{"compound": "In2GaF5", "space_group": "I4mm", "system": "+2% uniaxial strain along [110], other dimensions held", "method": "DD-RSH-CAM", "calculated band gap [eV]": 4.69}
{"compound": "Cd₂HfO₄", "space_group": "C2/m, #12", "system": "(001) plane strained biaxially by +2.25%, remaining dimensions unchanged", "method": "HSE06", "calculated band gap [eV]": 3.02}
{"compound": "LaNiAl4Ge2", "space_group": "R-3m", "method": "v2-sregTM", "calculated band gap [eV]": 0.00}
{"compound": "V", "space_group": "Fd3̄m, #227", "method": "rSCAN", "calculated band gap [eV]": 0.00, "experimental value": "V (Im-3m): band gap = 0 eV (a metal, no gap)"}
{"compound": "GaAlSe₃", "space_group": "R3c, #161", "method": "HSE06", "calculated band gap [eV]": 0.94}
{"compound": "LiScAlBiO₆", "space_group": "R3, #146", "system": "+3% [11̄00] uniaxial strain", "method": "r2SCAN", "calculated band gap [eV]": 1.68}
{"compound": "ordered Cd₀.₂₅Zn₀.₇₅Se", "space_group": "Pmm2, #25", "method": "r2SCAN", "calculated band gap [eV]": 1.54, "experimental value": "Cd0.25Zn0.75Se (alloy, F-43m): band gap = 2.46 eV (film, 15 K, photoluminescence)"}
{"compound": "Mg₅CdTeS₂Se₃", "space_group": "Pmm2, #25", "method": "HISS", "calculated band gap [eV]": 1.44}